Computed values

## PbGeAs2 (R3m)
revPBE+D3(BJ) results
DOS within ~0.2 eV of E_F: 0.163 states/eV per atom
⟨v_F⟩: 3.618 10⁵ m/s
stiffness matrix element C11: 44.65 GPa
stiffness matrix element C12: 2.70 GPa
stiffness matrix element C13: 2.42 GPa
stiffness matrix element C33: 44.31 GPa

## wurtzite CdTe (P6_3mc)
DFT-PBE results
min. optical phonon freq. at Γ (imag. as negative): 28.40 cm-1

## intermetallic TiMo (Cmmm), +1% uniaxial strain along [001]
EAM (force field) results
remark: doubtful: it relaxed to a cell whose proportions differ from the given one's by over 8%; without LO-TO splitting
highest-frequency Γ mode without LO–TO splitting: 285 cm-1

## indium gallium aluminum phosphide (InGaAlP3) (P3m1), -1.5% uniaxial strain along [1-100]
HSE06@PBE results
computed smallest direct gap: 1.719 eV

## Li2CdSiTe4 (I-4), +6.75% shear strain between [100] and [001]
PET-OMAD-S (machine-learned potential) results
E(ε) − E(0): 6.292 meV/atom
τ: 0.953 GPa

## h-BN (P6_3/mmc)
PBE+D2 results
cell volume per atom: 8.5 A^3/atom
lab value: volume 9.04 Å³/atom (diffraction)

## L10 TiRh
DFT-PBEsol results
DOS within ~0.2 eV of E_F: 1.253 states/eV per atom
⟨v_F⟩: 3.490 10⁵ m/s

## wurtzite GaP (P6_3mc), +4.5% biaxial strain in the (11-20) plane, other dimensions held
GW (G0W0@PBE) results
computed smallest direct gap: 1.616 eV
lab value: GaP (P63mc): band gap 2.19 eV (nanostructure, film, 10 K, photoluminescence excitation)

## dyscrasite (Ag3Sb) (Pmm2), -0.5% biaxial strain in the (001) plane
DFT-PBEsol results
lattice constant a: 3.137 angstrom
lattice constant b: 4.660 angstrom
c lattice constant: 5.136 angstrom
crystallographic density D_x: 9.851 g/cc
nearest-neighbor distance averaged over all atoms: 2.895 angstrom
shortest Sb–neighbor distance in the first coordination shell: 2.925 angstrom
lab value: Ag3Sb (Pmm2): a = 2.979, b = 4.813, c = 5.215 Å (diffraction, on the paper's own axes); unstrained Ag3Sb (dyscrasite, Pmm2): density 9.74 g/cm³

## ordered Sn0.5Ge0.5Te2, two-dimensional structure
DFT-PBE results
formation energy per atom: 0.02 eV atom⁻¹

## ZrSi2O6 (C2), +3.6% uniaxial strain along [010]
DFT-PBEsol results
maximum first-shell Zr–neighbour separation r_max: 1.947 angstrom
strain averaged over the two transverse directions: 0.175 %

## tetragonal K2SnBr6 (P4/mnc), -1% uniaxial strain along [100]
HSE06@PBE results
computed band gap: 2.58 eV